Within revPBE0, In2YRbBr6 (No. 146) is found to have a calculated smallest valence-to-conduction band gap at the same k-point of 4.991 eV.

Ca4Sn2S3O5 (Pm) (-0.5% biaxial strain in the (001) plane) was studied in PBEsol, where its calculated smallest valence-to-conduction band gap at the same k-point equals 0.785 eV.

Al5Sb3Se3 (Pmm2) (+2.4% uniaxial strain along [010], other dimensions held) was studied in HSE06, where its calculated smallest valence-to-conduction band gap at the same k-point equals 1.458 eV, its hole conductivity effective mass (directional harmonic mean) equals 0.280 m₀, its strain energy equals 4.003 meV per atom and its uniaxial normal stress (compression negative) equals 1.891 GPa.

Within PBEsol0, InGaAl3P5 (R3m) (+3.6% biaxial strain in the (0001) plane) is found to have a calculated smallest valence-to-conduction band gap at the same k-point of 2.398 eV.

Pb4ZnSeTe4 (Cm) was studied in optB88-vdW+U (remark: doubtful: the gap is so narrow that the bands may be crossed or inverted), where its calculated smallest valence-to-conduction band gap at the same k-point equals 0.754 eV.

Within r2SCANh, NaLi3Au4Br8 (R-3m) (+2.4% biaxial strain in the (0001) plane) is found to have a calculated smallest valence-to-conduction band gap at the same k-point of 3.957 eV.

HfSrO3 (No. 194) was studied in HSE06, where its calculated smallest valence-to-conduction band gap at the same k-point equals 5.264 eV. In experiments on HfSrO3 (Pnma), the band gap is 6.1 eV (film, spectroscopic ellipsometry).

Within DD-RSH-CAM, HfSiO4 (No. 216) (+2.4% [110] uniaxial strain, lateral dimensions fixed) is found to have a calculated smallest valence-to-conduction band gap at the same k-point of 9.444 eV.

C4H12Br6O4Ta2 (No. 2) (P = 0.5 GPa) was studied in r2SCAN+D3(BJ), where its calculated smallest valence-to-conduction band gap at the same k-point equals 2.880 eV.

Bi2TeO6 (No. 64) was studied in r²SCAN, where its calculated smallest valence-to-conduction band gap at the same k-point equals 2.018 eV.

Within mBEEF, Ta2AlLuN4O2 (No. 42) (remark: doubtful: the gap is so narrow that the bands may be crossed or inverted) is found to have a calculated smallest valence-to-conduction band gap at the same k-point of 0.060 eV.

Within r2SCAN0, Na2GaH5 (P4/mmm) (on the lattice of Na2AlH5) is found to have a calculated smallest valence-to-conduction band gap at the same k-point of 2.711 eV.

Ag2SiO3 (No. 19) ([010] axis strained uniaxially by +0.8%) was studied in HSE06, where its calculated smallest valence-to-conduction band gap at the same k-point equals 2.075 eV.

Within optB88-vdW, 4H-SiC (P63mc) (started as P63mc (form 2)) is found to have a calculated smallest valence-to-conduction band gap at the same k-point of 3.497 eV. As measured, SiC (cubic, F-43m) has a smallest direct gap of 6.0 eV (300 K).

Within TASK, Tl2NaKCl8 (No. 82) ([100] axis strained uniaxially by -3%) is found to have a calculated smallest valence-to-conduction band gap at the same k-point of 3.099 eV.

Ga7InSe5S3 (No. 156) (P = 1.5 GPa) was studied in r2SCAN+D3(BJ), where its calculated smallest valence-to-conduction band gap at the same k-point equals 1.420 eV.